First-principles data

Calculations on trigonal SbBP2 (P-3m1, trigonal) with SCAN yield a near-Fermi-level density of states (DOS, window half-width ≈ 0.2 eV) of 0.255 states/eV per atom.

Calculations on tetragonal AgCuAl (I4mm, tetragonal) (at 16 GPa) with r²SCAN yield an average volume per atom of 13 Å^3/atom.

With optB88-vdW, we obtain for tetragonal Pb2WMoO8 (I-4, tetragonal) (+1.5% biaxial strain in the (100) plane) (remark: doubtful) a m_h* (harmonic average over directions) of 1.676 mₑ.

With PBEsol, we obtain for monoclinic NaLiAs2Se4 (Cm, monoclinic) (+2% uniaxial strain along [010], other dimensions held) an average electron effective mass of 0.14 mₑ.

With r²SCAN, we obtain for cubic In4Sb3P (P-43m, cubic) an average volume per atom of 33 Å^3/atom.

With revPBE, we obtain for WMo3N4 (P-6m2) (remark: doubtful: it includes the strain energy of another functional's geometry) a formation enthalpy of -0.2 eV/atom.

Calculations on rhombohedral Mn2ZrTiO6 (R3, rhombohedral) with SevenNet-0 (machine-learned potential) (remark: not the ground state) yield a bulk modulus B of 133 GPa.

With GFN1-xTB (tight binding), we obtain for trigonal Ge2Si9C (P3m1, trigonal) an elastic stiffness c44 of 30.81 GPa.

With HSE06, we obtain for cubic perovskite LaScO3 (Pm-3m) a calculated bandgap of 4.2 eV. Experiment gives LaScO3 (Pnma) a band gap of 6.0 eV (onset of optical conductivity).

With PBE+U, we obtain for monoclinic Ru2Cr4O11 (C2/m, monoclinic) an average volume per atom of 11 Å^3/atom.

Calculations on Cs2SiF6 (Fm-3m) (at 5 GPa) with CHGNet 0.3.0 (machine-learned potential) yield a lowest ω_opt(Γ) (< 0 if imaginary) of 73.17 1/cm.

Calculations on trigonal VTa2C3 (P-3m1, trigonal) with MACE-MPA-0 (machine-learned potential) yield an average volume per atom of 11 Å^3/atom.

Calculations on orthorhombic TiWSi4 (Amm2, orthorhombic) (-0.8% biaxial strain in the (001) plane) with SevenNet-0 (machine-learned potential) yield an average volume per atom of 14 Å^3/atom.

Calculations on monoclinic MnZnSb2O7 (C2, monoclinic) with r²SCAN yield an average volume per atom of 14 Å^3/atom.

Calculations on RuIn3 (P42/mnm) (+3% uniaxial strain along [110]) with SevenNet-l3i5 (machine-learned potential) yield an average volume per atom of 23 Å^3/atom.

Calculations on monoclinic InGaAlP3 (Cm, monoclinic) (-4.5% uniaxial strain along [010]) with r²SCAN yield a calculated bandgap of 1.4 eV.

With r2SCAN+D3(BJ), we obtain for monoclinic In6Ga2Te3Se5 (Pm, monoclinic) (-2% biaxial strain in the (001) plane) an average volume per atom of 30 Å^3/atom.

With r²SCAN, we obtain for rhombohedral TiTaNb2Co8 (R3m, rhombohedral) an average volume per atom of 12 Å^3/atom.

Calculations on monoclinic HgMg3S3Te (Cm, monoclinic) with PBEsol yield an average electron effective mass of 0.17 mₑ.

Calculations on monoclinic SnAl6 (C2/m, monoclinic) with PET-OMat-S (machine-learned potential) yield a formation enthalpy of 0.1 eV/atom.

With PET-MAD-S 1.6 (machine-learned potential), we obtain for In2PAs (Pca21) a formation enthalpy of -0.2 eV/atom.

Calculations on ZrGeO4 (Pmn21) with SevenNet-0+D3(BJ) (machine-learned potential) yield a lowest ω_opt(Γ) (< 0 if imaginary) of 97.22 1/cm.

Calculations on rhombohedral Na2ClI (R-3m, rhombohedral) with RPBE yield a calculated smallest direct gap of 3.327 eV.

Calculations on monoclinic Co3Ni2Si10 (C2/m, monoclinic) (+2% uniaxial strain along [001]) with PET-OMat-S (machine-learned potential) yield an average volume per atom of 13 Å^3/atom.